Calculated properties

MoSSe (space group P3m1); optB88-vdW; calculated E_gap: 0.16 eV; vs observed: MoSSe (P3m1): optical gap = 1.78 eV (film, 1 layer, 0 K, photoluminescence of the neutral exciton)
SnGe3Se4 (space group Cm), +4.5% shear strain between [001] and [010]; rev-vdW-DF2; calculated E_gap: 0.31 eV
wurtzite cadmium monosulfide (space group P6₃mc), at the lattice parameters of HgS; HSEsol; calculated E_gap: 1.98 eV; vs observed: unstrained CdS (P63mc): band gap = 2.4 eV (bulk)
TaBiPb₂O₆ (space group I4/m); PW91; calculated E_gap: 1.43 eV
RuGe (space group Pm3̄m), +2.4% axial strain along [001] at fixed cross-section; LDA; calculated E_gap: 0.00 eV; vs observed: unstrained RuGe (B20 cubic, P213): band gap = 0.15 eV (ceramic, electrical resistivity)
wurtzite gallium mononitride (space group P6₃mc); HSE06; calculated E_gap: 2.76 eV; vs observed: band gap = 3.44 eV (hexagonal, 298 K)
SnHfO₄ (space group P4/mmm), under an applied pressure of 4 GPa; HSE06@PBE; calculated E_gap: 2.49 eV
ordered Sn₀.₅Ge₀.₅ (space group R3m), +3% biaxial strain in (0001), no Poisson relaxation; PBE; calculated E_gap: 0.00 eV
Bi₂Sn₆AuAg (space group P2); PBEsol; calculated E_gap: 0.00 eV
LaLu₃B (space group Pm3̄m); LDA; calculated E_gap: 0.00 eV
beta-K2CO3 (space group C2/c), +0.5% uniaxial strain along [010]; r²SCAN; calculated E_gap: 4.64 eV
SmBCO (Sm123), +2.4% isotropic strain within the (001) plane; HSEsol; calculated E_gap: 0.00 eV
In3PAsSb (space group Imm2); LDA; calculated E_gap: 0.00 eV
GaAl3Sb2As2 (space group Pm), +1% uniaxial strain along [010]; HSE06@PBE; calculated E_gap: 0.98 eV
FePtPdNi (space group Pmmm), -2.4% biaxial strain in the (001) plane; LDA (VWN); calculated E_gap: 0.00 eV
InScAl2O6 (space group Imm2); GW (G0W0 from PBE); calculated E_gap: 4.08 eV
BiSnCuIn (space group P3m1); rSCAN; calculated E_gap: 0.00 eV
CaIrO3-type gallium sesquioxide (space group Cmcm); PBE0@PBE; calculated E_gap: 3.44 eV; vs observed: Ga2O3 (C2/m): band gap = 4.9 eV (direct)
Au8S (space group F-43m); r²SCAN; calculated E_gap: 0.00 eV
caustic soda (space group P4/nmm); GW (G0W0 from PBE); calculated E_gap: 6.32 eV
SnTiSr₂O₆ (space group I4/m); LAK; calculated E_gap: 3.60 eV
ordered CsCl₀.₅Br₀.₅ (space group P4/mmm), -3% isotropic strain within the (001) plane; GW (G0W0 from PBEsol); calculated E_gap: 7.10 eV
ordered In₀.₈₇₅Al₀.₁₂₅P₀.₇₅Sb₀.₂₅ (space group Pm); PBEsol; calculated E_gap: 0.00 eV
zinc-blende BeS (space group F-43m); PBE0@PBE; calculated E_gap: 4.72 eV; vs observed: band gap = 5.5 eV
InBSb₂ (space group P4̄m2), +2% isotropic strain within the (001) plane; r²SCAN; calculated E_gap: 0.00 eV
ordered InTe₀.₅Se₀.₅ (space group R3m), under an applied pressure of 8 GPa; PBE0@PBE; calculated E_gap: 1.41 eV
HgCd2STe2 (space group P3m1); PBEsol; calculated E_gap: 0.00 eV
AlScLu₂O₆ (space group I4/m); mBJ; calculated E_gap: 5.59 eV
AlCuIr (space group C2/m), under an applied pressure of 8 GPa; PBE; calculated E_gap: 0.00 eV
ordered Ga₀.₂₅Al₀.₇₅As (space group Cm), strained +4.5% in shear between [001] and [010]; HSE06@PBE; calculated E_gap: 1.60 eV; vs observed: unstrained Ga0.25Al0.75As (alloy, F-43m): band gap = 2.0 eV (300 K, indirect, Schottky barrier photoresponse)
Sn₂KCl₅ (space group I4/mcm), under an applied pressure of 2 GPa; r²SCAN; calculated E_gap: 3.09 eV
beta-Si3N4 (space group P63/m), started as P63/m; PBE0@PBE; calculated E_gap: 6.49 eV; vs observed: Si3N4 (amorphous): band gap = 4.8 eV (photoelectron spectroscopy)